First-principles data

| Crystal | Space group | Case | measured | Theory | Remark | Result |
|---|---|---|---|---|---|---|
| orthorhombic W2MoSi6 | No. 21 | (001) surface, 19.8 Å thin film | - | PET-OMAD-S (machine-learned potential) | - | surface energy 1.89 J/m² |
| InAlP2 | P3m1 | (11-20) surface, 6.0 Å film | - | GGA-PBEsol | - | surface energy 0.77 J/m² |
| CaCu5-type YNi5 | - | - | formation enthalpy = -204.6 kJ/mol, or -0.3534 eV/atom (298 K, experimental value quoted from Pasturel et al.) | GGA-PBEsol | - | ΔEf -0.33 eV atom⁻¹ |
| monoclinic ordered Ga0.875Al0.125N | No. 8 | Si_{N} (site 2 of 6), on 1 of 24 sublattice sites | - | LDA | doubtful: it includes the strain energy of another functional's geometry | energy of substitution 6.17 eV |
| fluorite-type LuH2 | Fm-3m | (110) surface, 8.8 Å film | - | r²SCAN | doubtful: it includes the strain energy of another functional's geometry | surface energy 1.37 J/m² |
| rhombohedral CsRbO6Cl2 | No. 160 | Te_{Cl} (site 2 of 2), on 1 of 6 sublattice sites | - | GGA-PBE | - | M_tot per cell 1 Bohr magnetons; largest atomic spin magnetic moment 0.200 Bohr magnetons |
| NaTl-type LiCd | No. 227 | - | - | GGA-PBE | - | density of states within about 0.2 eV of the Fermi energy 0.340 states/eV per atom; average Fermi velocity 10.09 10⁵ m/s |
| GaTe | - | neutral Ga-on-Te antisite in a sheet, 36-atom cell | - | GGA-PBEsol | doubtful | M_tot per cell 1 Bohr magnetons |
| cubic Fe7Co | No. 229 | Pt_{Co}, on 1 of 4 sublattice sites | - | LDA | - | density of states within about 0.4 eV of the Fermi energy 0.921 states/eV per atom; DOS spin polarization near EF 4.52 %; M_tot per cell 71.75 Bohr magnetons; largest atomic spin magnetic moment 2.395 Bohr magnetons |
| rhombohedral perovskite lanthanum gallium oxide | - | - | LaGaO3 (Pnma): band gap = 4.4 eV | GGA-PBE | - | calculated largest gap near EF 3.363 eV; calculated HOMO-LUMO energy gap ΔEHL 3.363 eV |
| rhombohedral Sb2S3 (antimony(III) sulfide) | No. 166 | - | - | rev-vdW-DF2 | doubtful: the gap is so narrow that the bands may be inverted | hole eff. mass (directional harmonic avg.) 0.311 m₀ |
| cubic gallium mononitride | - | (110) surface, 6.4 Å thin film | bulk GaN (cubic, F-43m): band gap = 3.23 eV (300 K) | GGA-PBE | - | calculated band gap 1.72 eV |
| orthorhombic ordered In0.5Ga0.5P | No. 31 | neutral P_{In}, -2.25% biaxial strain in the (001) plane, 32-atom supercell | - | GGA-PBE | - | average outward breathing displacement of the defect's nearest neighbours -0.107 Å; largest displacement of a host atom 0.209 Å |
| rhombohedral Ga3Al4P7 | No. 160 | Sn_{P} (site 4 of 7), 3.57% Sn-doped | - | GGA-PBEsol | doubtful: the moment doesn't fit the electron count, so bands are partly filled on this k-mesh | M_tot per cell 0.556 Bohr magnetons; largest atomic spin magnetic moment 0.068 Bohr magnetons |
| B2 AlPd | No. 221 | (110) surface, 8.6 Å thin film | - | PW91 | - | density of states within about 0.2 eV of the Fermi energy 0.385 states/eV per atom |
| BaSnO2 | P21/c | - | - | GGA-PBE | - | atomic volume 20.4 Å³ per atom |